Calculated properties

tetragonal LiBSe$_2$ (No. 122); PBEsol; lowest optical phonon at the zone centre (negative if imaginary) 85.08 cm⁻¹; mean electronic relative permittivity 6.404; long-wavelength refractive index (mean over directions) 2.530
tetragonal Ag$_2$MgGeS$_4$ (No. 121); PET-OMat-S (machine-learned potential); bulk modulus 56 GPa
CuNCO (Pm); rev-vdW-DF2; formation energy 0.3 eV/atom
orthorhombic chromium hafnium tantalum carbide CrHfTaC$_3$ (No. 44); PBEsol; volume 11 Å³/atom
monoclinic barium tin antimonide Ba$_4$Sn$_2$Sb$_5$ (No. 10); r2SCAN; density of states within about 0.4 eV of the Fermi level 0.395 states/eV per atom
zhangpeishanite (BaFCl); PET-OMat-S (machine-learned potential); volume 24 Å³/atom [lab value: volume = 23.25 Å³/atom (diffraction)]
trigonal Co$_4$CuIn$_3$ intermetallic (No. 156); r2SCAN; density of states within about 0.2 eV of the Fermi level 0.480 states/eV per atom; spin polarisation near the Fermi level -30.52 %; largest spin moment on one atom 1.987 μB
monoclinic HgAg$_2$SiS$_2$Te$_2$ (No. 5); r2SCAN; density 6.007 g/cm³; mean distance to the nearest neighbour 2.411 Å; lattice constant a 13.24 Å; lattice constant b 5.949 Å; lattice constant c 5.897 Å; β of the conventional cell 114.6 °